Q: What does PBEsol give for CsCl-type YIr?
A: The density of states N(E) averaged over approximately EF ± 0.2 eV is 0.507 states/eV per atom and the average Fermi velocity is 4.645 10⁵ m/s.

Task: estimate the LDA result for tetragonal InBN2 (space group No. 115).
Answer: calculated Eg (direct) 0.905 eV

Task: estimate the PBEsol result for tetragonal TiTa2Al (space group No. 123) (on the lattice of TiW2Al).
Answer: ⟨dNN⟩ 2.728 angstrom and ⟨dNN⟩ (Ta site, 14-fold coordination) 2.908 angstrom

Q: What does PBEsol give for rhombohedral MgCdGe2O6 (space group No. 146)?
A: The longitudinal wave speed cL in a polycrystal is 6.700 km/s, the isotropic aggregate VS is 3.548 km/s and the Debye temperature derived from elastic moduli is 538.2 K.

Q: What does PET-OMAD-S (machine-learned potential) give for trigonal Ga2AlN3 (space group No. 156)?
A: The c44 is 89.53 GPa, the VRH Poisson's ratio is 0.264, the Vickers hardness predicted by an empirical model is 15.70 GPa, the longitudinal wave speed cL in a polycrystal is 7.892 km/s, the isotropic aggregate VS is 4.470 km/s and the Debye temperature derived from elastic moduli is 663.7 K.

In the lab, VB2 (P6/mmm) shows a Debye temperature of 693 K (calorimetric, low temperature, acoustic modes only convention, low-temperature heat capacity).
Task: estimate the PET-MAD-S 1.6 (machine-learned potential) result for AlB2-type VB2.
Answer: c44 215.6 GPa, VRH Poisson's ratio 0.128, longitudinal wave speed cL in a polycrystal 10.39 km/s, isotropic aggregate VS 6.785 km/s and Debye temperature derived from elastic moduli 1120 K

Q: What does PET-OMAD-S (machine-learned potential) give for D022 TaAl3 (space group I4/mmm) (-1.2% biaxial strain in the (110) plane)?
A: The frequency of the lowest Γ-point optical mode (negative values denote imaginary frequencies) is 173.6 cm^-1.

Q: What does r2SCAN give for B2 RuGa (space group Pm-3m) (at 6 GPa)?
A: The electron-phonon coupling strength λ is 0.412 and the electronic MFP λe (T = 300 K) is 6.795 nm.

Measurements on unstrained IrO2 (rutile, P42/mnm) find a resistivity of 49 μΩ cm (300 K).
Task: estimate the PBEsol result for rutile IrO2 (+0.8% biaxial strain in the (001) plane).
Answer: room-temperature resistivity 8.4 micro-ohm cm

Q: What does PBEsol give for LuIn3 (space group Pm-3m) (remark: without LO-TO splitting)?
A: The top zone-centre optical mode is 144 cm^-1.

Experiment gives LiCl (Fm-3m) a Poisson's ratio of 0.217 (rock salt, 300 K, Hill average of measured single-crystal constants, ultrasonic pulse), a longitudinal speed of sound of 5.256 km/s (rock salt, 295 K, Hill average of single-crystal constants, ultrasonic pulse), a transverse speed of sound of 3.06 km/s (at 298 K) and a Debye temperature of 422 K.
Q: What does PBE give for rock-salt LiCl (space group Fm-3m)?
A: The VRH Poisson's ratio is 0.236, the longitudinal wave speed cL in a polycrystal is 5.349 km/s, the isotropic aggregate VS is 3.144 km/s and the Debye temperature derived from elastic moduli is 403.0 K.

Q: What does PBEsol give for L12 TaIr3 (space group Pm-3m) (remark: without LO-TO splitting)?
A: The top zone-centre optical mode is 179 cm^-1.

Measurements on AlAs (F-43m) find an electron mass of 0.71 m_e (low temperature).
Task: estimate the revPBE result for zincblende AlAs (space group No. 216).
Answer: electron effective mass m* 0.32 mₑ

Task: estimate the r2SCAN result for hexagonal HfTaCu2 (space group No. 187) (on the lattice of TiTaCu2).
Answer: density of states N(E) averaged over approximately EF ± 0.2 eV 0.638 states/eV per atom, average Fermi velocity 3.521 10⁵ m/s, Drude plasma energy ħω_p averaged over directions 4.732 eV, basal-plane Drude plasma energy ħω_p 4.697 eV, unscreened plasma frequency along c 4.801 eV and direction-averaged ρλ 11.85 10⁻¹⁶ Ω m²

Q: What does PBEsol+D3(BJ) give for brucite MgH2O2 (space group No. 164)?
A: The harmonic average of the effective mass of holes over crystal directions is 1.261 mₑ.

Task: estimate the r2SCAN+D3(BJ) result for GaAlO3 (space group R3m) (-1% biaxial strain in the (0001) plane).
Answer: electron effective mass m* 0.35 mₑ

When NaCoO2 (R-3m) is measured, a = 2.88, c = 15.58 Å (rhombohedral, ABCABC oxygen packing, powder).
Task: estimate the PBEsol result for O3-NaCoO2 (space group R-3m).
Answer: lattice constant a 2.888 angstrom, cell length c 15.43 angstrom, crystallographic density Dx 5.092 g/cc and ⟨dNN⟩ 2.023 angstrom

Task: estimate the WC result for trigonal Mo2ZrCN2 (space group No. 156).
Answer: calculated Eg 0.00 eV

In the lab, MgLa (Pm-3m) shows a volume of 31.17 Å³/atom (diffraction).
Task: estimate the PBE result for B2 MgLa (space group No. 221).
Answer: mean atomic volume 31.2 Å³/atom

Experiment gives CdS (P63mc) a hole mass of 0.8 m_e (300 K).
Q: What does r2SCAN+D3(BJ) give for wurtzite CdS (space group No. 186)?
A: The harmonic average of the effective mass of holes over crystal directions is 0.403 mₑ.

Q: What does LDA give for rhombohedral AlBNP (space group No. 160)?
A: The calculated Eg (direct) is 1.669 eV.

Q: What does GLLB-SC give for zircon-type HfSiO4?
A: The harmonic average of the effective mass of holes over crystal directions is 2.509 mₑ.

In experiments on TaB2 (P6/mmm), the shear modulus is 228 GPa (powder) and the Young's modulus is 550 GPa.
Task: estimate the PET-OMAD-S (machine-learned potential) result for hexagonal TaB2.
Answer: polycrystalline shear modulus in the Voigt-Reuss-Hill approximation 181.8 GPa, Young's modulus (Voigt–Reuss–Hill average) 444.9 GPa, c11 521.3 GPa, c12 123.1 GPa, c13 190.3 GPa and c33 372.4 GPa

Q: What does PBE give for InGaP2 (space group P3m1) (on the lattice of InAlP2)?
A: The harmonic average of the effective mass of holes over crystal directions is 0.165 mₑ.